Computed values

We ran OFR2 on ZnNi₆Zr (space group P-6m2, #187) (on the lattice of TiNi6Zn) and found that its theoretical band gap is 0.0 eV. We ran TASK on CIP (space group Pmmn, #59) and found that its electron effective mass m* is 1.05 m_0. We ran r2SCANh on Sn₃Hf₂S₆Se₄ (space group P3m1, #156) and found that its theoretical lowest direct bandgap is 2.129 eV. When GaIn₂BN₄ (space group Amm2, #38) is calculated with r2SCAN-L, the volume per atom is 12 Å³/atom. We ran SCAN+rVV10 on Sn₃Cd₂O₈ (space group C2/m, #12) and found that its theoretical lowest direct bandgap is 1.686 eV. When silicon monophosphide (space group C2/m, #12) is calculated with rev-vdW-DF2, the theoretical band gap is 0.8 eV. Experimentally, SiP (Cmc21) has a band gap of 1.71 eV. We ran WC on ZnHgO₂ (space group R-3m, #166) (-0.8% biaxial strain in the (10-10) plane) (remark: doubtful: a label or description may not fit the structure that was computed) and found that its theoretical band gap is 0.8 eV. We ran optB88-vdW on tetragonal caesium superoxide (+1.2% biaxial strain in the (001) plane) and found that its lowest ω_opt(Γ) (< 0 if imaginary) is 136.4 cm-1. We ran r2SCAN+rVV10 on NiW₂TiSi₄ (space group Pm, #6) and found that its volume per atom is 14 Å³/atom. We ran SevenNet-0 (machine-learned potential) on PdBaS₂ (space group Cmcm, #63) and found that its volume per atom is 26 Å³/atom. When Ga₂AsBi (space group I-42d, #122) is calculated with PET-OMAD-S (machine-learned potential), the lowest ω_opt(Γ) (< 0 if imaginary) is 43.74 cm-1. When As₆WO₁₂ (space group R-3, #148) is calculated with DFT-r2SCAN, the hole effective mass (harmonic mean over directions) is 1.284 m_0. When InBiOS₂ (space group P4/nmm, #129) is calculated with r2SCAN+rVV10, the E_form is -1.0 eV atom⁻¹. We ran rigid-ion Morse (force field) on tetragonal strontium tin oxide (space group I4/mcm, #140) and found that its volume per atom is 13 Å³/atom. When SrSnO3 (Pnma) is measured, the volume is 13.13 Å³/atom (diffraction). We ran MACE-MPA-0 (machine-learned potential) on MoVZrN₃ (space group I4mm, #107) (remark: without LO-TO splitting) and found that its maximum zone-center phonon frequency (no LO-TO splitting) is 593 cm-1. When IrAgS₂ (space group P-3m1, #164) is calculated with DFT-r2SCAN, the electron effective mass m* is 0.28 m_0. We ran DFT-r2SCAN on L12 Ru₃Nb (+2.4% uniaxial strain along [110]) and found that its density of electronic states g(E) within roughly 0.2 eV on either side of the Fermi level is 1.100 states/eV per atom, its average Fermi velocity is 4.821 10⁵ m/s and its applied uniaxial stress (σ > 0 for tension) is 7.595 GPa. When A-type lanthanum sesquioxide (+1.8% shear strain between [11-20] and [1-100]) is calculated with DFT-r2SCAN, the theoretical band gap is 4.2 eV. When unstrained La2O3 (P-3m1) is measured, the band gap is 5.4 eV. We ran DFT-PBEsol on Fe-langasite Ba₃Fe₃Si₂TaO₁₄ (spins up-up-down) and found that its magnetization M is 0.2 μB/atom. We ran DFT-PBEsol on ScAgMgSe₃ (space group Cm, #8) (on the lattice of MgAgGaSe3) (remark: doubtful) and found that its hole effective mass (harmonic mean over directions) is 1.151 m_0. When GaKSe₂ (space group I-42d, #122) is calculated with DFT (LDA), the E_form is -0.9 eV atom⁻¹. When PtNiSi₂ (space group Pmc2₁, #26) (on the lattice of IrPtSi2) is calculated with HISS, the density of electronic states g(E) within roughly 0.2 eV on either side of the Fermi level is 0.191 states/eV per atom. We ran DFT-r2SCAN on SnAg₂Cu₃ (space group Amm2, #38) (+1.2% uniaxial strain along [100]) and found that its density of electronic states g(E) within roughly 0.2 eV on either side of the Fermi level is 0.289 states/eV per atom, its elastic strain energy is 0.524 meV/atom and its applied uniaxial stress (σ > 0 for tension) is 0.746 GPa. When AgLaF₄ (space group P4/mmm, #123) is calculated with DFT-r2SCAN, the E_form is -3.4 eV atom⁻¹.